Relaxed structures from a DFT study of interstitial Ru in GeO2 (P3121)

They can include metastable forms and reference structures, such as a clean host or a free molecule. Learned potentials proposed many of the starting structures, and made any amorphous part.

A periodic cell (Ge24O48Ru, charge +6, net moment 2 μB), relaxed in DD-RSH-CAM with forces of up to 0.37 eV/Å left:
73
Lattice="-4.9875 -8.6387 0 -9.9751 0 0 0 0 -11.3487" pbc="T T T"
O -9.345 -4.724 -10.972
O -4.406 -4.649 -10.899
O -2.195 -0.552 -10.888
O -6.282 -0.357 -10.662
O -13.978 -7.127 -9.951
O -11.278 -2.94 -10.009
O -8.88 -7.224 -9.909
O -6.077 -2.785 -9.747
Ge -10.213 -4.205 -9.6
Ge -7.922 -8.563 -9.501
Ge -5.126 -4.324 -9.399
Ru -6.21 -1.179 -9.072
O -8.269 -1.024 -8.851
O -6.191 -5.489 -8.762
O -11.142 -5.417 -8.821
O -4.134 -1.123 -8.775
Ge -13.386 -7.884 -8.606
O -8.995 -3.749 -8.414
O -6.721 -8.231 -8.295
O -11.661 -7.976 -8.217
O -4.105 -3.82 -8.127
Ge -6.169 -6.76 -7.618
Ge -10.84 -6.502 -7.562
Ge -8.595 -2.336 -7.64
Ge -3.512 -2.338 -7.532
O -6.746 -2.204 -7.337
O -4.341 -7.189 -7.239
O -1.847 -2.425 -7.199
O -9.284 -6.919 -7.065
O -11.889 -6.148 -6.251
O -9.353 -1.752 -6.266
O -4.283 -1.657 -6.179
O -6.82 -6.312 -6.121
Ge -13.432 -6.467 -5.651
Ge -10.988 -2.062 -5.714
Ge -8.472 -6.433 -5.604
O -4.339 -5.096 -5.228
O -9.129 -4.947 -5.089
O -1.547 -0.571 -5.08
Ge -5.156 -1.778 -4.745
O -6.328 -0.538 -4.706
O -11.194 -3.267 -4.524
O -13.543 -7.588 -4.383
O -8.703 -7.618 -4.39
O -5.979 -3.186 -4.28
Ge -5.239 -4.673 -3.804
Ge -10.213 -4.501 -3.826
Ge -2.612 -0.146 -3.826
Ge -7.675 -0.232 -3.7
O -3.778 -1.553 -3.546
O -6.325 -5.871 -3.276
O -11.24 -5.813 -3.296
O -8.775 -1.44 -3.297
O -4.198 -4.179 -2.503
O -9.386 -3.982 -2.408
O -6.873 -8.411 -2.338
O -11.779 -8.402 -2.102
Ge -3.712 -2.622 -2.031
Ge -6.264 -6.864 -1.854
Ge -8.877 -2.441 -1.881
Ge -11.188 -6.637 -1.807
O -2.149 -2.698 -1.415
O -4.626 -6.993 -1.339
O -9.64 -7.041 -1.246
O -7.258 -2.419 -1.246
O -4.658 -1.601 -1.03
Ge -6.263 -1.094 -0.962
O -9.754 -1.657 -0.639
O -7.096 -6.185 -0.52
O -12.145 -6.081 -0.513
Ge -3.819 -6.192 -0.075
Ge -1.362 -1.952 -0.073
Ge -8.719 -6.27 -0.006

A periodic cell (Ge24O48Ru, charge +6, net moment 4 μB), relaxed in DD-RSH-CAM with forces of up to 0.18 eV/Å left:
73
Lattice="-4.9875 -8.6387 0 -9.9751 0 0 0 0 -11.3487" pbc="T T T"
O -9.354 -4.726 -10.978
O -4.415 -4.642 -10.887
O -2.203 -0.55 -10.893
O -6.284 -0.345 -10.663
O -13.972 -7.125 -9.959
O -11.284 -2.935 -10.011
O -8.883 -7.226 -9.907
O -6.122 -2.814 -9.654
Ge -10.221 -4.204 -9.606
Ge -7.916 -8.56 -9.502
Ge -5.121 -4.335 -9.376
Ru -6.196 -1.16 -9.061
O -8.261 -1.015 -8.866
O -6.186 -5.507 -8.76
O -11.147 -5.419 -8.828
O -4.139 -1.121 -8.777
Ge -13.381 -7.886 -8.61
O -9.005 -3.754 -8.421
O -6.721 -8.235 -8.291
O -11.656 -7.968 -8.211
O -4.079 -3.838 -8.121
Ge -8.57 -2.342 -7.659
Ge -6.164 -6.767 -7.609
Ge -10.837 -6.487 -7.557
Ge -3.512 -2.347 -7.53
O -6.733 -2.277 -7.376
O -4.34 -7.186 -7.235
O -1.847 -2.421 -7.199
O -9.284 -6.917 -7.062
O -11.89 -6.139 -6.25
O -9.342 -1.756 -6.289
O -4.298 -1.654 -6.192
O -6.813 -6.318 -6.113
Ge -13.434 -6.465 -5.651
Ge -10.973 -2.062 -5.721
Ge -8.465 -6.434 -5.602
O -4.337 -5.093 -5.231
O -9.117 -4.948 -5.084
O -1.535 -0.575 -5.081
Ge -5.161 -1.778 -4.752
O -6.329 -0.536 -4.708
O -11.183 -3.268 -4.532
O -13.545 -7.585 -4.383
O -8.7 -7.626 -4.396
O -5.978 -3.185 -4.279
Ge -5.237 -4.673 -3.806
Ge -10.206 -4.5 -3.827
Ge -2.607 -0.151 -3.831
Ge -7.675 -0.226 -3.7
O -3.775 -1.553 -3.549
O -6.326 -5.867 -3.274
O -11.235 -5.81 -3.296
O -8.773 -1.436 -3.294
O -4.198 -4.176 -2.506
O -9.386 -3.976 -2.407
O -6.87 -8.412 -2.344
O -11.785 -8.393 -2.106
Ge -3.714 -2.618 -2.037
Ge -6.268 -6.862 -1.856
Ge -8.88 -2.435 -1.878
Ge -11.194 -6.631 -1.806
O -2.153 -2.697 -1.417
O -4.63 -6.986 -1.338
O -9.65 -7.048 -1.24
O -7.266 -2.411 -1.23
O -4.667 -1.607 -1.027
Ge -6.269 -1.086 -0.956
O -9.759 -1.653 -0.636
O -7.102 -6.188 -0.522
O -12.152 -6.062 -0.518
Ge -3.823 -6.179 -0.079
Ge -1.368 -1.95 -0.076
Ge -8.724 -6.271 -0.007

A periodic cell (Ge24O48Ru, charge +4, net moment 4 μB), relaxed in DD-RSH-CAM with forces of up to 0.16 eV/Å left:
73
Lattice="-4.9875 -8.6387 0 -9.9751 0 0 0 0 -11.3487" pbc="T T T"
Ge -8.717 -6.277 -11.319
O -9.32 -4.735 -10.895
O -4.367 -4.64 -10.915
O -1.953 -0.473 -10.907
O -6.51 -0.327 -10.745
O -11.297 -2.978 -10.033
O -5.934 -2.739 -9.952
O -8.777 -7.281 -9.914
O -4.102 -7.075 -9.9
Ge -7.733 -8.568 -9.498
Ge -10.207 -4.199 -9.528
Ge -5.1 -4.184 -9.438
Ru -6.268 -1.203 -9.077
O -11.165 -5.468 -8.87
O -6.19 -5.332 -8.769
O -3.778 -1.141 -8.77
O -8.902 -0.983 -8.711
Ge -13.595 -7.956 -8.575
O -6.563 -8.092 -8.313
O -9.096 -3.744 -8.287
O -11.855 -8.004 -8.22
O -4.012 -3.821 -8.157
Ge -10.962 -6.57 -7.608
Ge -6.156 -6.585 -7.628
Ge -3.381 -2.351 -7.559
Ge -8.563 -2.299 -7.578
O -6.829 -2.114 -7.534
O -4.387 -7.059 -7.186
O -9.396 -6.986 -7.099
O -1.746 -2.538 -7.114
O -6.914 -6.219 -6.158
O -11.9 -6.137 -6.235
O -4.213 -1.691 -6.205
O -9.257 -1.942 -6.064
Ge -13.451 -6.468 -5.651
Ge -8.559 -6.45 -5.677
Ge -10.914 -2.136 -5.636
O -4.31 -5.085 -5.176
O -9.232 -4.999 -5.098
O -1.507 -0.616 -5.072
Ge -5.152 -1.784 -4.823
O -6.3 -0.529 -4.712
O -8.694 -7.64 -4.452
O -13.537 -7.618 -4.401
O -11.232 -3.284 -4.401
O -5.978 -3.182 -4.326
Ge -2.607 -0.158 -3.866
Ge -10.254 -4.56 -3.79
Ge -5.229 -4.636 -3.783
Ge -7.653 -0.252 -3.704
O -3.775 -1.548 -3.577
O -6.303 -5.847 -3.264
O -8.783 -1.442 -3.3
O -11.272 -5.863 -3.247
O -4.204 -4.119 -2.486
O -6.887 -8.384 -2.376
O -9.337 -4.045 -2.425
O -11.789 -8.429 -2.121
Ge -3.707 -2.559 -2.027
Ge -6.266 -6.855 -1.852
Ge -8.808 -2.502 -1.925
Ge -11.218 -6.711 -1.763
O -2.132 -2.632 -1.426
O -7.159 -2.485 -1.407
O -4.638 -6.994 -1.317
O -9.64 -7.017 -1.228
O -4.64 -1.52 -1.05
Ge -6.285 -1.131 -0.883
O -9.66 -1.769 -0.64
O -7.115 -6.15 -0.549
O -12.168 -6.106 -0.496
Ge -1.285 -1.963 -0.073
Ge -3.835 -6.205 -0.026

A periodic cell (Ge24O48Ru, charge +3, net moment 1 μB), relaxed in DD-RSH-CAM:
73
Lattice="-4.9875 -8.6387 0 -9.9751 0 0 0 0 -11.3487" pbc="T T T"
Ge -6.207 -1.955 -11.329
O -1.851 -0.421 -10.861
O -4.419 -4.754 -10.825
O -9.209 -4.733 -10.832
O -6.639 -0.407 -10.781
O -13.724 -7.247 -10.028
O -8.637 -7.22 -9.895
O -11.039 -2.777 -9.921
O -6.431 -3.051 -9.754
Ge -7.736 -8.599 -9.478
Ge -12.573 -8.373 -9.516
Ge -10.195 -4.273 -9.546
Ge -5.182 -4.412 -9.352
O -8.441 -1.176 -8.945
O -11.166 -5.407 -8.774
O -3.758 -1.181 -8.836
O -6.23 -5.603 -8.719
Ge -7.627 -2.643 -8.439
O -9.189 -3.436 -8.32
O -6.441 -8.389 -8.248
O -11.591 -8.033 -8.18
O -4.127 -3.804 -8.166
Ru -10.31 -1.66 -8.168
Ge -6.014 -6.821 -7.488
Ge -11.016 -6.573 -7.487
Ge -3.609 -2.293 -7.535
O -4.376 -6.949 -7.051
O -1.92 -2.371 -7.075
O -9.401 -6.843 -7.018
O -6.742 -2.765 -7.037
O -9.671 -1.507 -6.415
O -11.93 -6.03 -6.155
O -6.93 -6.372 -6.131
O -4.412 -1.802 -6.118
Ge -8.56 -6.394 -5.578
Ge -13.539 -6.335 -5.64
Ge -6.038 -2.04 -5.603
Ge -1.108 -1.908 -5.497
O -6.712 -0.543 -5.155
O -9.115 -4.852 -5.079
O -4.265 -4.859 -5.132
O -1.886 -0.511 -4.956
O -13.66 -7.437 -4.341
O -8.832 -7.445 -4.25
O -11.152 -3.14 -4.346
O -6.213 -3.126 -4.304
Ge -10.152 -4.426 -3.777
Ge -5.247 -4.45 -3.783
Ge -7.666 -0.069 -3.794
Ge -2.88 -0.076 -3.625
O -6.283 -5.721 -3.286
O -8.658 -1.386 -3.304
O -11.193 -5.672 -3.24
O -3.875 -1.359 -3.07
O -11.747 -8.242 -2.406
O -4.317 -4.015 -2.394
O -9.265 -3.922 -2.392
O -6.866 -8.256 -2.306
Ge -11.161 -6.714 -1.881
Ge -6.202 -6.729 -1.9
Ge -8.669 -2.396 -1.923
Ge -3.742 -2.518 -1.814
O -4.585 -6.939 -1.367
O -2.124 -2.727 -1.261
O -9.586 -6.972 -1.238
O -7.124 -2.67 -1.198
O -12.067 -6.04 -0.56
O -7.034 -6.042 -0.554
O -9.576 -1.679 -0.639
O -4.567 -2.007 -0.366
Ge -3.726 -6.224 -0.089
Ge -1.206 -1.881 -0.115
Ge -8.628 -6.283 -0.01

A periodic cell (Ge24O48Ru, charge +2), relaxed in DD-RSH-CAM with forces of up to 0.20 eV/Å left:
73
Lattice="-4.9875 -8.6387 0 -9.9751 0 0 0 0 -11.3487" pbc="T T T"
Ge -1.122 -1.805 -11.312
Ru -11.808 -4.554 -10.946
O -1.834 -0.334 -10.871
O -9.585 -4.689 -10.846
O -6.733 -0.454 -10.848
O -3.965 -4.833 -10.712
O -13.854 -7.525 -10.053
O -6.067 -3.034 -10.066
O -8.757 -7.197 -9.993
O -11.104 -2.864 -9.876
Ge -7.747 -8.495 -9.477
Ge -7.7 -0.029 -9.498
Ge -5.048 -4.231 -9.417
Ge -10.016 -4.105 -9.231
O -6.048 -5.525 -8.936
O -11.171 -5.379 -8.919
O -8.574 -1.363 -8.878
O -3.663 -1.193 -8.91
O -6.698 -8.08 -8.197
O -11.72 -8.043 -8.24
O -4.018 -3.766 -8.142
O -8.942 -3.848 -7.983
Ge -11.125 -6.581 -7.609
Ge -6.064 -6.611 -7.59
Ge -3.443 -2.249 -7.563
Ge -8.371 -2.293 -7.447
O -9.501 -6.792 -7.126
O -1.808 -2.475 -7.079
O -4.468 -6.879 -7.038
O -6.746 -2.539 -7.012
O -11.984 -6.001 -6.254
O -7 -6.049 -6.267
O -4.288 -1.698 -6.171
O -9.309 -1.721 -6.142
Ge -13.578 -6.295 -5.674
Ge -8.6 -6.343 -5.721
Ge -10.949 -1.947 -5.659
Ge -5.899 -1.934 -5.635
O -6.632 -0.455 -5.173
O -9.175 -4.874 -5.058
O -4.223 -4.813 -5.09
O -1.576 -0.449 -5.089
O -8.748 -7.538 -4.487
O -13.651 -7.412 -4.374
O -11.126 -3.065 -4.371
O -6.064 -2.965 -4.277
Ge -7.692 -0.087 -3.877
Ge -10.195 -4.372 -3.784
Ge -5.198 -4.35 -3.764
Ge -2.701 -0.086 -3.848
O -6.326 -5.557 -3.294
O -3.496 -1.501 -3.273
O -8.682 -1.369 -3.316
O -11.29 -5.587 -3.236
O -11.744 -8.278 -2.492
O -6.954 -8.136 -2.409
O -4.249 -3.985 -2.357
O -9.31 -3.886 -2.381
Ge -11.207 -6.752 -1.992
Ge -6.379 -6.602 -1.943
Ge -3.608 -2.473 -1.876
Ge -8.638 -2.375 -1.929
O -4.795 -6.914 -1.363
O -9.646 -6.853 -1.32
O -7.071 -2.633 -1.299
O -2.102 -2.865 -1
O -12.236 -6.252 -0.651
O -4.524 -1.7 -0.652
O -7.194 -5.887 -0.599
O -9.558 -1.642 -0.646
Ge -6.109 -1.952 -0.054
Ge -3.882 -6.472 -0.033
Ge -8.774 -6.177 -0.023

A periodic cell (Ge24O48Ru, charge +1, net moment 1 μB), relaxed in DD-RSH-CAM with forces of up to 0.14 eV/Å left:
73
Lattice="-4.9875 -8.6387 0 -9.9751 0 0 0 0 -11.3487" pbc="T T T"
Ge -3.739 -6.38 -11.321
Ge -8.282 -6.013 -11.335
Ge -6.104 -1.928 -11.338
O -4.269 -4.85 -10.806
O -8.624 -4.437 -10.787
O -1.73 -0.564 -10.743
O -6.715 -0.432 -10.707
Ru -10.506 -6.744 -10.48
O -11.116 -3.264 -10.147
O -13.811 -7.473 -10.006
O -8.493 -7.215 -10.019
O -6.152 -3.003 -10.012
Ge -10.035 -4.509 -9.641
Ge -5.206 -4.312 -9.461
Ge -7.641 -8.637 -9.427
Ge -7.819 -0.098 -9.404
O -8.766 -1.439 -8.959
O -6.214 -5.586 -8.915
O -3.784 -1.156 -8.874
O -11.258 -5.735 -8.839
O -4.221 -3.824 -8.154
O -6.664 -8.168 -8.107
O -9.284 -4.029 -8.147
O -11.86 -8.242 -8.05
Ge -8.684 -2.518 -7.609
Ge -3.699 -2.3 -7.576
Ge -6.143 -6.633 -7.548
Ge -11.212 -6.763 -7.44
O -2.089 -2.54 -7.056
O -9.586 -7.004 -6.95
O -4.548 -6.823 -6.957
O -7.07 -2.648 -7.037
O -7.093 -6.032 -6.256
O -9.539 -1.834 -6.283
O -4.61 -1.723 -6.246
O -12.025 -6.07 -6.115
Ge -8.677 -6.3 -5.667
Ge -6.221 -1.96 -5.713
Ge -1.175 -1.958 -5.732
Ge -3.681 -6.216 -5.607
O -6.805 -0.432 -5.179
O -1.778 -0.437 -5.212
O -9.306 -4.796 -5.14
O -4.216 -4.671 -5.11
O -13.712 -7.288 -4.26
O -8.695 -7.323 -4.279
O -11.222 -2.976 -4.343
O -6.285 -2.999 -4.339
Ge -12.682 -8.583 -3.796
Ge -10.198 -4.226 -3.794
Ge -5.232 -4.23 -3.796
Ge -2.71 -0.012 -3.839
O -6.145 -5.615 -3.341
O -3.713 -1.262 -3.248
O -8.686 -1.2 -3.207
O -11.225 -5.446 -3.132
O -6.66 -8.222 -2.533
O -11.605 -8.116 -2.513
O -9.175 -3.805 -2.479
O -4.324 -3.793 -2.407
Ge -5.965 -6.74 -2.074
Ge -11.122 -6.605 -1.911
Ge -8.597 -2.297 -1.89
Ge -3.642 -2.308 -1.887
O -4.379 -6.955 -1.453
O -2.045 -2.598 -1.349
O -6.987 -2.493 -1.344
O -9.6 -6.739 -1.021
O -6.76 -6.125 -0.672
O -9.521 -1.696 -0.58
O -4.512 -1.637 -0.557
O -12.032 -6.199 -0.44
Ge -11.096 -2.047 -0.006

A periodic cell (Ge24O48Ru), relaxed in DD-RSH-CAM with forces of up to 0.11 eV/Å left:
73
Lattice="-4.9875 -8.6387 0 -9.9751 0 0 0 0 -11.3487" pbc="T T T"
Ge -3.726 -6.36 -11.317
Ge -8.424 -5.924 -11.322
Ge -6.099 -1.889 -11.322
O -8.581 -4.27 -10.874
O -4.278 -4.83 -10.809
O -1.773 -0.48 -10.801
O -6.663 -0.373 -10.692
Ru -10.523 -6.624 -10.499
O -11.128 -3.137 -10.112
O -13.763 -7.441 -9.987
O -8.492 -7.141 -9.952
O -6.118 -2.948 -9.981
Ge -10.055 -4.468 -9.757
Ge -5.198 -4.288 -9.457
Ge -7.655 -8.574 -9.448
Ge -7.762 -0.057 -9.375
O -8.722 -1.412 -8.991
O -6.201 -5.553 -8.892
O -3.741 -1.152 -8.889
O -11.354 -5.762 -8.789
O -9.326 -4.005 -8.217
O -4.202 -3.813 -8.153
O -6.633 -8.167 -8.131
O -11.867 -8.302 -7.956
Ge -8.687 -2.522 -7.664
Ge -6.119 -6.636 -7.558
Ge -3.672 -2.287 -7.589
Ge -11.199 -6.784 -7.443
O -4.52 -6.828 -6.978
O -7.085 -2.692 -7.047
O -2.082 -2.546 -7.028
O -9.566 -7.02 -6.939
O -9.523 -1.823 -6.322
O -4.616 -1.732 -6.269
O -7.061 -6.067 -6.243
O -11.989 -6.153 -6.053
Ge -8.654 -6.318 -5.668
Ge -6.221 -2 -5.732
Ge -1.141 -1.968 -5.725
Ge -3.655 -6.28 -5.602
O -6.792 -0.487 -5.153
O -1.744 -0.456 -5.179
O -9.24 -4.8 -5.119
O -4.198 -4.743 -5.082
O -6.26 -3.051 -4.366
O -13.756 -7.383 -4.285
O -8.68 -7.343 -4.282
O -11.178 -3.002 -4.348
Ge -10.175 -4.266 -3.786
Ge -5.23 -4.286 -3.789
Ge -7.715 -0.008 -3.791
Ge -2.703 -0.028 -3.823
O -6.167 -5.64 -3.307
O -3.717 -1.291 -3.272
O -11.201 -5.51 -3.179
O -8.68 -1.3 -3.234
O -6.686 -8.239 -2.496
O -11.676 -8.143 -2.49
O -9.198 -3.842 -2.432
O -4.319 -3.816 -2.409
Ge -6.051 -6.737 -1.995
Ge -11.106 -6.642 -1.917
Ge -8.611 -2.33 -1.856
Ge -3.649 -2.321 -1.897
O -4.46 -6.96 -1.393
O -2.046 -2.575 -1.359
O -6.991 -2.455 -1.321
O -9.575 -6.829 -1.111
O -6.876 -6.094 -0.648
O -9.551 -1.628 -0.612
O -4.511 -1.644 -0.571
O -12.058 -6.138 -0.506
Ge -1.146 -1.976 -0.014

A periodic cell (Ge24O48Ru, charge +2, net moment 2 μB), relaxed in DD-RSH-CAM with forces of up to 0.11 eV/Å left:
73
Lattice="-4.9875 -8.6387 0 -9.9751 0 0 0 0 -11.3487" pbc="T T T"
Ge -1.112 -1.716 -11.341
Ru -11.79 -4.554 -11.188
O -3.963 -4.856 -10.779
O -9.662 -4.817 -10.834
O -6.741 -0.449 -10.816
O -1.742 -0.249 -10.788
O -6.053 -3.053 -10.099
O -13.8 -7.494 -10.002
O -8.749 -7.218 -9.953
O -11.141 -2.924 -10.015
Ge -5.031 -4.256 -9.468
Ge -7.713 -8.481 -9.415
Ge -7.667 -0.014 -9.44
Ge -10.123 -4.161 -9.238
O -6.01 -5.564 -8.976
O -8.59 -1.324 -8.851
O -3.626 -1.209 -8.925
O -11.231 -5.359 -8.714
O -11.665 -8.06 -8.184
O -4.019 -3.785 -8.181
O -6.707 -8.06 -8.105
O -8.967 -3.844 -8.075
Ge -6.032 -6.578 -7.574
Ge -3.456 -2.275 -7.582
Ge -11.091 -6.604 -7.499
Ge -8.406 -2.321 -7.466
O -9.45 -6.804 -7.07
O -1.823 -2.495 -7.089
O -4.438 -6.846 -7.016
O -6.784 -2.591 -7.027
O -6.956 -5.949 -6.27
O -4.323 -1.719 -6.208
O -11.938 -6.103 -6.105
O -9.334 -1.766 -6.142
Ge -8.547 -6.258 -5.708
Ge -10.975 -1.966 -5.662
Ge -5.93 -1.968 -5.666
Ge -13.569 -6.313 -5.617
O -6.679 -0.492 -5.215
O -9.165 -4.795 -5.062
O -1.591 -0.455 -5.11
O -4.18 -4.815 -5.042
O -8.675 -7.409 -4.436
O -11.177 -3.076 -4.365
O -13.699 -7.454 -4.339
O -6.082 -2.986 -4.298
Ge -7.721 -0.137 -3.903
Ge -2.694 -0.04 -3.868
Ge -10.21 -4.361 -3.779
Ge -5.179 -4.329 -3.741
O -6.283 -5.554 -3.26
O -8.708 -1.413 -3.33
O -3.625 -1.384 -3.346
O -11.253 -5.624 -3.232
O -11.725 -8.351 -2.54
O -6.921 -8.16 -2.412
O -4.235 -3.885 -2.357
O -9.373 -3.88 -2.34
Ge -11.166 -6.839 -2.039
Ge -6.366 -6.62 -1.93
Ge -8.65 -2.379 -1.917
Ge -3.654 -2.328 -1.927
O -9.63 -6.954 -1.315
O -4.797 -6.965 -1.332
O -7.076 -2.632 -1.306
O -2.112 -2.594 -1.127
O -12.225 -6.308 -0.72
O -4.564 -1.613 -0.668
O -7.215 -5.906 -0.607
O -9.517 -1.617 -0.617
Ge -6.127 -1.937 -0.056
Ge -3.857 -6.513 -0.028
Ge -8.776 -6.253 -0.015

A periodic cell (Ge24O48Ru, charge +4, net moment 2 μB), relaxed in DD-RSH-CAM with forces of up to 0.15 eV/Å left:
73
Lattice="-4.9875 -8.6387 0 -9.9751 0 0 0 0 -11.3487" pbc="T T T"
Ge -8.725 -6.262 -11.325
O -9.311 -4.708 -10.922
O -4.408 -4.644 -10.911
O -2.176 -0.537 -10.881
O -6.404 -0.292 -10.665
O -14.034 -7.159 -9.963
O -11.226 -2.916 -10.009
O -6.116 -2.767 -9.95
O -8.853 -7.225 -9.89
Ge -7.912 -8.58 -9.473
Ge -10.147 -4.153 -9.534
Ge -5.221 -4.154 -9.474
Ru -6.25 -1.148 -8.984
O -11.12 -5.369 -8.811
O -6.19 -5.437 -8.823
O -4.068 -1.135 -8.757
O -8.346 -1.027 -8.846
Ge -13.417 -7.928 -8.628
O -6.689 -8.181 -8.308
O -8.987 -3.732 -8.319
O -11.728 -7.909 -8.166
O -4.11 -3.833 -8.179
Ge -6.147 -6.68 -7.676
Ge -10.892 -6.468 -7.551
Ge -3.517 -2.373 -7.557
Ge -8.382 -2.346 -7.572
O -6.67 -2.111 -7.4
O -4.353 -7.151 -7.244
O -1.842 -2.458 -7.218
O -9.338 -6.92 -7.059
O -6.832 -6.289 -6.169
O -11.903 -6.069 -6.219
O -9.305 -1.846 -6.239
O -4.187 -1.7 -6.137
Ge -10.944 -2.132 -5.756
Ge -13.453 -6.486 -5.678
Ge -8.467 -6.465 -5.631
O -4.36 -5.122 -5.225
O -1.474 -0.649 -5.058
O -9.106 -5.01 -5.024
Ge -5.158 -1.78 -4.775
O -6.28 -0.509 -4.657
O -11.203 -3.343 -4.565
O -8.657 -7.689 -4.451
O -13.518 -7.607 -4.404
O -5.983 -3.187 -4.298
Ge -2.579 -0.211 -3.85
Ge -5.243 -4.667 -3.811
Ge -10.244 -4.558 -3.814
Ge -7.645 -0.225 -3.663
O -3.769 -1.576 -3.541
O -11.249 -5.87 -3.259
O -6.332 -5.86 -3.273
O -8.777 -1.431 -3.323
O -4.198 -4.174 -2.518
O -6.858 -8.413 -2.367
O -9.437 -3.973 -2.409
O -11.81 -8.426 -2.065
Ge -3.745 -2.616 -2.007
Ge -6.27 -6.864 -1.857
Ge -8.884 -2.438 -1.915
Ge -11.219 -6.707 -1.762
O -2.174 -2.682 -1.4
O -4.638 -6.982 -1.333
O -7.26 -2.458 -1.331
O -9.637 -7.009 -1.232
O -4.695 -1.593 -1.04
Ge -6.316 -1.163 -0.785
O -9.763 -1.639 -0.682
O -7.115 -6.183 -0.538
O -12.172 -6.061 -0.51
Ge -1.354 -1.941 -0.069
Ge -3.84 -6.183 -0.045

A periodic cell (Ge24O48Ru, charge +3, net moment 3 μB), relaxed in DD-RSH-CAM with forces of up to 0.32 eV/Å left:
73
Lattice="-4.9875 -8.6387 0 -9.9751 0 0 0 0 -11.3487" pbc="T T T"
O -9.344 -4.781 -11.018
O -4.309 -4.807 -10.817
O -6.676 -0.442 -10.784
O -1.798 -0.439 -10.743
O -13.753 -7.356 -10.011
O -8.731 -7.221 -9.997
O -6.323 -3.057 -9.825
O -10.873 -2.795 -9.824
Ge -10.097 -4.389 -9.562
Ge -12.603 -8.482 -9.484
Ge -7.779 -8.521 -9.449
Ge -5.087 -4.391 -9.378
O -8.414 -1.342 -8.906
O -11.165 -5.447 -8.799
O -3.77 -1.145 -8.829
O -6.238 -5.45 -8.706
Ge -7.535 -2.823 -8.487
O -8.896 -3.854 -8.404
O -6.618 -8.169 -8.196
O -11.638 -8.084 -8.155
O -4.049 -3.772 -8.186
Ru -10.283 -1.765 -8.085
Ge -6.103 -6.673 -7.468
Ge -11.05 -6.607 -7.503
Ge -3.638 -2.245 -7.524
O -6.653 -2.778 -7.071
O -9.439 -6.879 -7.011
O -4.463 -6.88 -7.043
O -1.962 -2.359 -7.011
O -9.716 -1.492 -6.382
O -11.964 -6.047 -6.178
O -6.993 -6.173 -6.106
O -4.415 -1.762 -6.091
Ge -13.577 -6.31 -5.652
Ge -8.622 -6.335 -5.588
Ge -6.05 -2.031 -5.61
Ge -1.174 -1.877 -5.448
O -6.793 -0.557 -5.206
O -9.255 -4.813 -5.117
O -4.243 -4.812 -5.123
O -1.872 -0.429 -4.95
O -13.701 -7.422 -4.356
O -11.214 -3.082 -4.275
O -6.212 -3.096 -4.293
O -8.838 -7.385 -4.243
Ge -10.218 -4.401 -3.76
Ge -5.222 -4.403 -3.772
Ge -7.721 -0.072 -3.829
Ge -2.875 -0.003 -3.61
O -6.247 -5.677 -3.262
O -8.716 -1.372 -3.301
O -11.259 -5.644 -3.219
O -3.8 -1.341 -3.067
O -11.754 -8.271 -2.466
O -4.274 -3.972 -2.397
O -9.267 -3.917 -2.415
O -6.85 -8.212 -2.295
Ge -11.164 -6.756 -1.918
Ge -6.164 -6.696 -1.89
Ge -8.679 -2.393 -1.926
Ge -3.683 -2.489 -1.801
O -9.55 -7.026 -1.378
O -4.556 -6.951 -1.36
O -7.116 -2.669 -1.237
O -2.099 -2.733 -1.157
O -7.029 -6.035 -0.55
O -9.551 -1.683 -0.609
O -12.017 -6.162 -0.527
O -4.55 -1.968 -0.386
Ge -8.655 -6.306 -0.119
Ge -3.676 -6.314 -0.056
Ge -6.193 -1.958 -0.019
Ge -1.16 -1.884 -0.027

A periodic cell (Ge24O48Ru, charge +5, net moment 1 μB), relaxed in DD-RSH-CAM with forces of up to 0.15 eV/Å left:
73
Lattice="-4.9875 -8.6387 0 -9.9751 0 0 0 0 -11.3487" pbc="T T T"
Ge -8.717 -6.252 -11.325
O -9.29 -4.697 -10.907
O -4.382 -4.664 -10.886
O -2.174 -0.545 -10.892
O -6.376 -0.342 -10.663
O -14.036 -7.128 -9.955
O -11.268 -2.941 -10.011
O -8.853 -7.229 -9.896
O -6.044 -2.831 -9.891
Ge -7.919 -8.592 -9.496
Ge -10.164 -4.155 -9.536
Ge -5.098 -4.347 -9.379
Ru -6.269 -1.134 -8.981
O -8.334 -1.026 -8.862
O -6.197 -5.487 -8.764
O -11.115 -5.39 -8.813
O -4.082 -1.155 -8.775
Ge -13.427 -7.921 -8.626
O -6.713 -8.227 -8.295
O -8.983 -3.712 -8.334
O -11.709 -7.942 -8.212
O -4.067 -3.838 -8.124
Ge -6.169 -6.757 -7.619
Ge -10.86 -6.495 -7.566
Ge -8.412 -2.328 -7.56
Ge -3.486 -2.341 -7.54
O -6.677 -2.105 -7.42
O -4.356 -7.18 -7.236
O -1.819 -2.453 -7.209
O -9.306 -6.93 -7.062
O -11.892 -6.132 -6.239
O -9.307 -1.778 -6.233
O -6.832 -6.309 -6.128
O -4.192 -1.663 -6.148
Ge -13.442 -6.477 -5.66
Ge -10.947 -2.083 -5.736
Ge -8.481 -6.445 -5.611
O -4.337 -5.104 -5.226
O -9.127 -4.963 -5.078
O -1.535 -0.6 -5.086
Ge -5.182 -1.789 -4.795
O -6.315 -0.525 -4.692
O -11.187 -3.277 -4.532
O -13.545 -7.596 -4.392
O -8.694 -7.635 -4.402
O -6 -3.205 -4.345
Ge -5.253 -4.672 -3.818
Ge -10.222 -4.513 -3.825
Ge -2.621 -0.185 -3.849
Ge -7.667 -0.227 -3.691
O -3.808 -1.557 -3.544
O -6.339 -5.869 -3.284
O -11.241 -5.826 -3.289
O -8.792 -1.424 -3.306
O -4.242 -4.154 -2.509
O -6.89 -8.418 -2.36
O -9.392 -3.984 -2.413
O -11.787 -8.396 -2.104
Ge -3.75 -2.597 -2.024
Ge -6.288 -6.872 -1.869
Ge -8.876 -2.439 -1.899
Ge -11.199 -6.655 -1.799
O -4.645 -6.989 -1.355
O -2.181 -2.695 -1.413
O -7.254 -2.413 -1.307
O -9.637 -6.993 -1.235
O -4.691 -1.601 -1.009
Ge -6.303 -1.08 -0.875
O -9.766 -1.67 -0.659
O -7.102 -6.184 -0.53
O -12.166 -6.081 -0.523
Ge -3.833 -6.21 -0.079
Ge -1.368 -1.963 -0.078
